ZB GaAs, (110) face, 14.3 Å slab
functional: PET-MAD-S 1.6 (machine-learned potential)
surface energy: 0.66 J/m²
lab value: surface energy 0.86 J/m² (zinc-blende, (110) face)

matlockite-type BiOCl, sheet, 3-layer
functional: PBE+D3(BJ)
mean distance to the nearest neighbour: 2.574 Å
height between the outermost atoms: 20.13 Å
mean spacing of the layers: 7.405 Å

tetragonal MgTaNbO₆ in #102, neutral antisite Nb on the Ta sublattice (Nb(Ta)), calculated in a cell of 36 atoms
functional: HSE06@PBE
remark: doubtful: the cells may differ in a second way, such as a distortion that only some of them made, so their differences needn't come from the stated change
calculated widest gap near the Fermi level: 4.533 eV
calculated gap between filled and empty levels: 4.533 eV

quartz-type GeO₂
functional: GGA-PBEsol
volume: 13.6 Å³ per atom
lab value: volume 13.54 Å³/atom (298 K, diffraction)

monoclinic Hg₄Mg₅ZnS₄Te₆ in #6
functional: SevenNet-l3i5+D3(BJ) (machine-learned potential)
formation energy: -0.57 eV per atom

Fe2PtNi in Pmmm, (110) surface, 4.2 Å film
functional: GGA-PBEsol
remark: doubtful
distance between the film's outermost nuclei: 2.127 Å
shortest distance between two atoms: 2.403 Å

monoclinic In₃GaSe₃S in #8
functional: r2SCAN+D4
calculated band gap: 0.90 eV

monoclinic Ge₂BiSbTe₅ in #8, (010) face, 12.3 Å slab
functional: GGA-PBEsol
ionization energy: 4.62 eV

trigonal Pt₂SSe₂Te in #156, neutral Pt monovacancy (V(Pt)) (next to 3 S and 3 Te), calculated in a cell of 24 atoms
functional: optB88-vdW
density of states within about 0.4 eV of the Fermi level: 0.443 states/eV per atom

rhombohedral Sb₂SSeTe in #160, sheet, 2-layer
functional: PBE+D3(BJ)
cleavage energy: 0.51 J/m²

GeS, sheet
functional: HSE03
calculated widest gap near the Fermi level: 1.675 eV
calculated gap between filled and empty levels: 1.675 eV

rutile-type CrO₂, neutral interstitial O (Oᵢ), O-rich environment, 24 atoms per supercell
functional: GGA-PBE
remark: doubtful: it includes the strain energy of another functional's geometry
formation energy: 3.32 eV

rhombohedral ScGa₃O₆ in #146
functional: MS2
remark: doubtful: it includes the strain energy of another functional's geometry
formation energy: -2.30 eV per atom

Cs2ClI in R-3m
functional: MACE-MPA-0 (machine-learned potential)
volume: 51.1 Å³ per atom

C38-type MnAlGe, (100) face, 9.6 Å slab
functional: r²SCAN
work function: 4.65 eV

NiAs-type CrSb
functional: GGA-PBE
density of states within about 0.2 eV of the Fermi level: 0.561 states/eV per atom
mean Fermi velocity: 4.552 10⁵ m/s
largest spin moment on one atom: 2.802 μB
lab value: ordered moment 2.7 μB (hexagonal, for Cr, neutron diffraction)

cubic Ta₇Nb in #229, neutral antisite Ta on the Nb sublattice (Ta(Nb)), Ta-rich environment, 32 atoms per supercell
functional: MACE-MPA-0 (machine-learned potential)
formation energy: 0.00 eV

orthorhombic TiGaSb in #43
functional: rev-vdW-DF2
density of states within about 0.2 eV of the Fermi level: 0.387 states/eV per atom

orthorhombic WTe₂ in #31, sheet, 1-layer slab
functional: r2SCAN+rVV10
calculated band gap: 0.00 eV
lab value: WTe2 (1T' monolayer, Pmn21): band gap 0.06 eV (monolayer, film, doped, ARPES)

tetragonal Ni₂ZnGa in #123
functional: SevenNet-0 (machine-learned potential)
remark: doubtful: it relaxed to a cell whose proportions differ from the given one's by over 8%
volume: 12.3 Å³ per atom

tetragonal NbWAl₆ in #123, neutral Nb monovacancy (V(Nb)), calculated in a cell of 32 atoms
functional: GGA-PBEsol
density of states within about 0.4 eV of the Fermi level: 0.413 states/eV per atom

wurtzite GaN in #186, (101̄0) face, 8.3 Å slab
functional: PBEsol+D3(BJ)
calculated band gap: 1.71 eV
lab value: bulk GaN (hexagonal, P63mc): band gap 3.4 eV

delafossite PdCoO2 in R-3m, P substituting for O, 1 in 14
functional: GGA-PBE
density of states within about 0.4 eV of the Fermi level: 0.518 states/eV per atom

rhombohedral Hf₂CN in #166, (101̄0) face, 4.6 Å slab
functional: DFT-LDA
mean distance to the nearest neighbour: 2.076 Å
distance between the film's outermost nuclei: 4.617 Å
shortest distance between two atoms: 1.974 Å

trigonal Te in #152, (0001) face, 8.0 Å slab
functional: GGA-PBE
work function: 4.55 eV
lab value: Te (A8, P3121): work function 4.73 eV (thermionic)

orthorhombic In₃P₂As in #44, (100) face, 4.2 Å slab
functional: revPBE
electron affinity: 3.44 eV

monoclinic Cd₃SSe₂ in #8, neutral S monovacancy (V(S)) (site 1 of 2), 36-atom host supercell, chemical potentials taken from the elemental phases
functional: GGA-PBEsol
formation energy: 2.77 eV

cubic TaNiSi in #216, (110) face, 7.9 Å slab
functional: GGA-PBEsol
surface energy: 2.08 J/m²

hexagonal TiMoS₄ in #187
functional: PBE+D3(BJ)
density of states within about 0.4 eV of the Fermi level: 0.213 states/eV per atom

cubic TaNb in #221, (110) face, 7.0 Å slab
functional: SevenNet-l3i5 (machine-learned potential)
surface energy: 1.96 J/m²

orthorhombic TiSiO₄ in #31, (100) face, 8.5 Å slab
functional: r²SCAN
ionization energy: 6.56 eV

MoSTe in P3m1, neutral S vacancy (site 3 of 4), 36-atom cell
functional: r2SCAN+rVV10
calculated gap between filled and empty levels: 0.000 eV